Crystal; Symmetry; Method; Remark; Result; measured
Mn2Cl5; P2_1, no. 4; r²SCAN+U+rVV10; -; "maximum local magnetic moment 4.42 Bohr magnetons; saturation magnetization 0.00 T; lowest energy among non-FM spin configurations, referenced to FM -7 meV per magnetic atom"; -
Ta12Re4PdSe2; I4/mmm, no. 139; r2SCAN; the magnetic order is undecided; "maximum local magnetic moment 0.08 Bohr magnetons; saturation magnetization 0.01 T; magnitude of the spin polarization at the Fermi level 7 %; lowest energy among non-FM spin configurations, referenced to FM 1 meV per magnetic atom"; -
Pa3Pt2CuP3; P-6m2, no. 187; r2SCAN; -; "maximum local magnetic moment 0.41 Bohr magnetons; saturation magnetization 0.07 T; magnitude of the spin polarization at the Fermi level 68 %"; -
Li3Co2O5; P-1, no. 2; r²SCAN+U; -; "maximum local magnetic moment 0.92 Bohr magnetons; saturation magnetization 0.00 T; lowest energy among non-FM spin configurations, referenced to FM -4 meV per magnetic atom"; -
Li2OsVO6; R3, no. 146; r²SCAN+U; -; "maximum local magnetic moment 1.02 Bohr magnetons; saturation magnetization 0.00 T; lowest energy among non-FM spin configurations, referenced to FM -106 meV per magnetic atom"; -
CoReO4I; R3m; r2SCAN; the magnetic order is undecided; "maximum local magnetic moment 2.40 Bohr magnetons; saturation magnetization 0.00 T; lowest energy among non-FM spin configurations, referenced to FM 0.0 meV per magnetic atom"; -
CaPbMnO4; Aea2, no. 41; r2SCAN; -; "maximum local magnetic moment 2.43 Bohr magnetons; saturation magnetization 0.00 T; lowest energy among non-FM spin configurations, referenced to FM -26 meV per magnetic atom"; -
Mn4Co4N; I4/mmm; r2SCAN; -; "maximum local magnetic moment 2.88 Bohr magnetons; saturation magnetization 2.08 T; magnitude of the spin polarization at the Fermi level 22 %; lowest energy among non-FM spin configurations, referenced to FM 66 meV per magnetic atom"; -
CaFe2Se4; C2/c, no. 15; r2SCAN; -; "maximum local magnetic moment 3.39 Bohr magnetons; saturation magnetization 0.00 T; lowest energy among non-FM spin configurations, referenced to FM -348 meV per magnetic atom"; -
SnV2TcO8; C2/m; r²SCAN+U; -; "maximum local magnetic moment 1.62 Bohr magnetons; saturation magnetization 0.45 T; lowest energy among non-FM spin configurations, referenced to FM 8 meV per magnetic atom"; -
vanadium monoxide; Pmmn, no. 59; r²SCAN+U+rVV10; -; "maximum local magnetic moment 2.15 Bohr magnetons; saturation magnetization 0.00 T; lowest energy among non-FM spin configurations, referenced to FM -347.4 meV per magnetic atom"; -
Sr4Mn4O11; Amm2, no. 38; r2SCAN; -; "maximum local magnetic moment 2.90 Bohr magnetons; saturation magnetization 0.00 T; lowest energy among non-FM spin configurations, referenced to FM -129 meV per magnetic atom"; -
HgFeF6; P-1, no. 2; r²SCAN+U+rVV10; -; "maximum local magnetic moment 3.31 Bohr magnetons; saturation magnetization 0.00 T; lowest energy among non-FM spin configurations, referenced to FM -2 meV per magnetic atom"; -
Ti3FeCo2; P4/mmm, no. 123; r2SCAN; -; "maximum local magnetic moment 1.48 Bohr magnetons; saturation magnetization 0.27 T; magnitude of the spin polarization at the Fermi level 61 %"; -
Li17Mn7SeO25; Cm, no. 8; r²SCAN+U; the magnetic order is undecided; "maximum local magnetic moment 3.10 Bohr magnetons; saturation magnetization 0.62 T"; -
NaCuMn2F8; P-1, no. 2; r²SCAN+U; -; "maximum local magnetic moment 4.16 Bohr magnetons; saturation magnetization 0.62 T; lowest energy among non-FM spin configurations, referenced to FM -29 meV per magnetic atom"; -
NiMnFe2O6; R3; r²SCAN+U; -; "maximum local magnetic moment 3.90 Bohr magnetons; saturation magnetization 0.12 T; lowest energy among non-FM spin configurations, referenced to FM -127.5 meV per magnetic atom"; -
AgCoF3; Cmmm, no. 65; r²SCAN+U; -; "maximum local magnetic moment 2.53 Bohr magnetons; saturation magnetization 0.00 T; lowest energy among non-FM spin configurations, referenced to FM -31 meV per magnetic atom"; -
ReO3-type titanium trifluoride; -; PBE; -; "maximum local magnetic moment 0.72 Bohr magnetons; saturation magnetization 0.19 T; magnitude of the spin polarization at the Fermi level 100 %; lowest energy among non-FM spin configurations, referenced to FM 27 meV per magnetic atom"; -
U4BC3; C2/m, no. 12; r2SCAN; -; "maximum local magnetic moment 1.47 Bohr magnetons; saturation magnetization 0.00 T; magnitude of the spin polarization at the Fermi level 0.0 %; lowest energy among non-FM spin configurations, referenced to FM -5 meV per magnetic atom"; -
CrBS3; R-3c, no. 167; r2SCAN; -; "maximum local magnetic moment 2.67 Bohr magnetons; saturation magnetization 0.00 T; lowest energy among non-FM spin configurations, referenced to FM -35 meV per magnetic atom"; -
K2NiFeO4; I-4, no. 82; r²SCAN+U; -; "maximum local magnetic moment 3.64 Bohr magnetons; saturation magnetization 0.19 T; lowest energy among non-FM spin configurations, referenced to FM -294 meV per magnetic atom"; -
KNiO(PO4); Pna21; r²SCAN+U; the magnetic order is undecided; "maximum local magnetic moment 0.92 Bohr magnetons; saturation magnetization 0.00 T; magnitude of the spin polarization at the Fermi level 100 %"; -
La2FeGaN4; C2, no. 5; r²SCAN+rVV10; -; "maximum local magnetic moment 3.22 Bohr magnetons; saturation magnetization 0.00 T; lowest energy among non-FM spin configurations, referenced to FM -386 meV per magnetic atom"; -
LiEu2CuSb2; P-3m1, no. 164; r2SCAN; -; "maximum local magnetic moment 6.89 Bohr magnetons; saturation magnetization 1.07 T; magnitude of the spin polarization at the Fermi level 100 %; lowest energy among non-FM spin configurations, referenced to FM 5 meV per magnetic atom"; -
rhombohedral Gd2Co7; -; r2SCAN; -; "maximum local magnetic moment 7.38 Bohr magnetons; saturation magnetization 0.38 T; magnitude of the spin polarization at the Fermi level 68 %"; Gd2Co7 (phase not stated): saturation moment per atom 0.267 μB
MnNiSi; Pnma; r²SCAN+rVV10; -; "maximum local magnetic moment 3.12 Bohr magnetons; saturation magnetization 0.99 T; magnitude of the spin polarization at the Fermi level 1 %; lowest energy among non-FM spin configurations, referenced to FM 58 meV per magnetic atom"; saturation moment per atom 0.8733 μB (saturation magnetization)
Na5Co2F12; P1, no. 1; PBE+U; the magnetic order is undecided; "maximum local magnetic moment 0.88 Bohr magnetons; saturation magnetization 0.05 T; lowest energy among non-FM spin configurations, referenced to FM -8 meV per magnetic atom"; -
Be4MnN4F; I-4, no. 82; r²SCAN+rVV10; -; "maximum local magnetic moment 1.65 Bohr magnetons; saturation magnetization 0.29 T; lowest energy among non-FM spin configurations, referenced to FM 9 meV per magnetic atom"; -
Sr2HgNi2O5; P-3m1, no. 164; r²SCAN+U; -; "maximum local magnetic moment 1.58 Bohr magnetons; saturation magnetization 0.00 T; lowest energy among non-FM spin configurations, referenced to FM -4 meV per magnetic atom"; -
Mn2TaMoO6; R3, no. 146; r²SCAN+U; -; "maximum local magnetic moment 4.18 Bohr magnetons; saturation magnetization 0.69 T; lowest energy among non-FM spin configurations, referenced to FM -78 meV per magnetic atom"; -
LiRuF4; Cmmm, no. 65; r²SCAN+rVV10; -; "maximum local magnetic moment 0.62 Bohr magnetons; saturation magnetization 0.00 T; lowest energy among non-FM spin configurations, referenced to FM -9 meV per magnetic atom"; -